Calculated properties

We ran MACE-MPA-0 (machine-learned potential) on neodymium oxychloride (NdOCl) (space group P4/nmm, tetragonal) and found that its average volume per atom is 18.8 Å³ per atom. As measured, NdOCl (P4/nmm) has a volume of 18.25 Å³/atom (diffraction). We ran RPBE on ordered Al0.75In0.25 (space group I4/mmm, tetragonal) and found that its average volume per atom is 19.7 Å³ per atom. We ran PBEsol on cubic cadmium fluoride (under biaxial strain of -2.4% in the (001) plane) and found that its average volume per atom is 12.6 Å³ per atom. Experimentally, unstrained CdF2 (Fm-3m) has a volume of 13.03 Å³/atom (diffraction). We ran PET-OMAD-S+D3(BJ) (machine-learned potential) on MgGeNP (space group P3m1) and found that its average volume per atom is 16.2 Å³ per atom. When Zr2Nb3N5 (space group R-3m, rhombohedral) is calculated with PET-MAD-S 1.6 (machine-learned potential), the average volume per atom is 11.3 Å³ per atom. We ran MACE-MPA-0 (machine-learned potential) on Al2InGaO6 (space group P-3m1) (-0.8% biaxial strain in the (0001) plane) and found that its average volume per atom is 10.4 Å³ per atom. We ran SCAN on lanthanum lutetium oxide (LaLuO3) (space group P3m1, trigonal) (under biaxial strain of -1.6% in the (0001) plane) and found that its average volume per atom is 14.1 Å³ per atom. We ran PBEsol on ordered ZnS0.5Se0.5 (space group R-3m, rhombohedral) and found that its average volume per atom is 17.0 Å³ per atom. We ran PBE on Co2RuSi6 (space group P-3m1, trigonal) and found that its average volume per atom is 13.6 Å³ per atom. When KZnVF7 (space group Cmcm, orthorhombic) is calculated with PBE+U, the average volume per atom is 13.5 Å³ per atom. When In2Al3P3As2 (space group R3m, rhombohedral) is calculated with PET-OMAD-S (machine-learned potential), the average volume per atom is 23.3 Å³ per atom. We ran PBEsol on FePt3 (space group P4/mmm) (+1.5% biaxial strain in the (001) plane) and found that its average volume per atom is 14.5 Å³ per atom. In the lab, unstrained FePt3 (Pm-3m) shows a volume of 14.42 Å³/atom (diffraction). We ran PET-OMat-S (machine-learned potential) on CuAu-ordered Ga0.5Al0.5N and found that its average volume per atom is 11.2 Å³ per atom. We ran PBE on Sn2Si4C5Ge (space group P3m1, trigonal) (under biaxial strain of +1.5% in the (0001) plane) and found that its average volume per atom is 14.4 Å³ per atom. When RbNaO (space group P4/nmm, tetragonal) is calculated with LDA, the average volume per atom is 20.6 Å³ per atom. We ran rigid-ion Morse (force field) on Mg2ZnO3 (space group P3m1) (+0.8% biaxial strain in the (0001) plane) and found that its average volume per atom is 11.9 Å³ per atom. We ran LDA on Tl2Cu2Cl3Br3 (space group Cm, monoclinic) and found that its average volume per atom is 22.5 Å³ per atom. We ran GFN1-xTB (tight binding) on Pb3CdSe4 (space group C2/m, monoclinic) and found that its average volume per atom is 25.6 Å³ per atom. When In2GaAlN4 (space group P3m1, trigonal) (under biaxial strain of +1% in the (11-20) plane) is calculated with PET-OMAD-S (machine-learned potential), the average volume per atom is 13.3 Å³ per atom. We ran PBE on NiSi (space group Pmmn) and found that its average volume per atom is 11.7 Å³ per atom. Measurements on NiSi (Pnma) find a volume of 12.09 Å³/atom (diffraction). When TaIrO4 (space group P21/c) (at 5 GPa) is calculated with r²SCAN+D3(BJ)-ATM, the average volume per atom is 10.1 Å³ per atom. We ran SevenNet-l3i5 (machine-learned potential) on Pb2TiMoO6 (space group Fm-3m) and found that its average volume per atom is 13.0 Å³ per atom. When B2 FeTi is calculated with PBEsol, the average volume per atom is 12.4 Å³ per atom. Experimentally, it has a volume of 13.18 Å³/atom (diffraction). When GdMo4Si2 (space group P42/mnm) is calculated with PBE+U, the average volume per atom is 17.1 Å³ per atom.